According to PET-MAD-S 1.6 (machine-learned potential), Cu1 Mg1 Se2 [P3m1] has an isotropic shear modulus μ (Hill approximation) of 14.64 GPa, a polycrystalline Young's modulus (Hill) of 40.25 GPa, a c$_{11}$ of 70.82 GPa, a c$_{12}$ of 43.43 GPa, a c$_{13}$ of 39.85 GPa and a c$_{33}$ of 95.10 GPa.
According to vdW-DF-cx, NaIn3 [Pm-3m] has an isotropic shear modulus μ (Hill approximation) of 13.60 GPa, a polycrystalline Young's modulus (Hill) of 35.84 GPa, a c$_{11}$ of 47.33 GPa, a c$_{12}$ of 25.47 GPa, a c$_{44}$ of 15.74 GPa and a Voigt-Reuss-Hill Poisson ratio ν$_{VRH}$ of 0.318.
Experimentally, Co (Fm-3m) has a Young's modulus of 199.7 GPa (β (fcc), 298 K) and a Poisson's ratio of 0.337 (β (fcc), 298 K). Experimentally, Co (P63/mmc) has a shear modulus of 75 GPa and a transverse speed of sound of 3000 m/s. Experimentally, Co (hcp, P63/mmc) has a longitudinal speed of sound of 5730 m/s (293 K). At the PET-OMat-S (machine-learned potential) level, cobalt metal [Fm$\bar{3}$m] shows an isotropic shear modulus μ (Hill approximation) of 97.31 GPa, a polycrystalline Young's modulus (Hill) of 244.9 GPa, a structural energy difference ΔE relative to the hcp phase of 17.66 meV atom⁻¹, a Voigt-Reuss-Hill Poisson ratio ν$_{VRH}$ of 0.258, a longitudinal wave velocity of the polycrystalline aggregate of 5.757 km s⁻¹ and a transverse wave speed c$_T$ in a polycrystalline solid of 3.287 km s⁻¹.
According to MACE-MPA-0 (machine-learned potential), InBNP [P3m1] (on the lattice of GaBNP) has an isotropic shear modulus μ (Hill approximation) of 29.18 GPa, a polycrystalline Young's modulus (Hill) of 82.20 GPa, a c$_{11}$ of 187.1 GPa, a c$_{12}$ of 95.68 GPa, a c$_{13}$ of 129.1 GPa and a c$_{33}$ of 338.8 GPa.
According to PBE, As2 Ga3 N1 [I$\bar{4}$m2] (remark: doubtful) has an isotropic shear modulus μ (Hill approximation) of 45.85 GPa, a polycrystalline Young's modulus (Hill) of 115.4 GPa, a c$_{11}$ of 149.7 GPa, a c$_{12}$ of 38.82 GPa, a c$_{13}$ of 55.61 GPa and a c$_{33}$ of 118.3 GPa.
According to MACE-MPA-0 (machine-learned potential), Au1 Rb5 Sb2 [R$\bar{3}$m] has an isotropic shear modulus μ (Hill approximation) of 4.37 GPa, a polycrystalline Young's modulus (Hill) of 11.99 GPa, a c$_{11}$ of 25.85 GPa, a c$_{12}$ of 12.59 GPa, a c$_{13}$ of 6.73 GPa and a c$_{33}$ of 38.68 GPa.
According to PET-OMat-S (machine-learned potential), Ti4NbN5 [I4/m] has an isotropic shear modulus μ (Hill approximation) of 151.1 GPa, a polycrystalline Young's modulus (Hill) of 383.5 GPa, a c$_{11}$ of 508.3 GPa, a c$_{12}$ of 171.3 GPa, a c$_{13}$ of 145.1 GPa and a c$_{33}$ of 549.3 GPa.
At the MACE-MPA-0 (machine-learned potential) level, Al3 Ga2 N6 Sc1 [Cm] shows an isotropic shear modulus μ (Hill approximation) of 91.67 GPa and a polycrystalline Young's modulus (Hill) of 231.6 GPa.
According to PET-MAD-S 1.6 (machine-learned potential), ordered Sn$_{0.3125}$Si$_{0.6875}$ [Pm] has an isotropic shear modulus μ (Hill approximation) of 37.83 GPa, a polycrystalline Young's modulus (Hill) of 95.51 GPa, a Voigt-Reuss-Hill Poisson ratio ν$_{VRH}$ of 0.263, an empirically estimated Vickers hardness of 5.712 GPa, a longitudinal wave velocity of the polycrystalline aggregate of 5.521 km s⁻¹ and a transverse wave speed c$_T$ in a polycrystalline solid of 3.133 km s⁻¹.
At the EAM (force field) level, Fe5 Pd4 Pt1 [P4/mmm] shows an isotropic shear modulus μ (Hill approximation) of 56.01 GPa, a polycrystalline Young's modulus (Hill) of 152.3 GPa, a c$_{11}$ of 278.2 GPa, a c$_{12}$ of 110.8 GPa, a c$_{13}$ of 162.6 GPa and a c$_{33}$ of 202.5 GPa.
Experimentally, BP (F-43m) has a shear modulus of 136 GPa, a Young's modulus of 324 GPa, a C11 of 315 GPa (293 K), a C12 of 100 GPa (293 K) and a C44 of 160 GPa (zincblende, 298 K, Brillouin scattering). According to PBE, zinc-blende boron monophosphide [F$\bar{4}$3m] has an isotropic shear modulus μ (Hill approximation) of 165.7 GPa, a polycrystalline Young's modulus (Hill) of 370.0 GPa, a c$_{11}$ of 343.4 GPa, a c$_{12}$ of 69.70 GPa and a c$_{44}$ of 188.2 GPa.
When BAs (cubic, F-43m) at ambient pressure is measured, the Young's modulus is 388 GPa (single crystal). When BAs (zinc blende, F-43m) at ambient pressure is measured, the shear modulus is 128 GPa (single crystal, from measured elastic constants). According to GFN1-xTB (tight binding), boron monoarsenide [P6$_3$/mmc] (under 3 GPa) has an isotropic shear modulus μ (Hill approximation) of 48.79 GPa, a polycrystalline Young's modulus (Hill) of 125.5 GPa, a c$_{11}$ of 447.4 GPa, a c$_{12}$ of 192.0 GPa, a c$_{13}$ of 5.10 GPa and a c$_{33}$ of 52.04 GPa.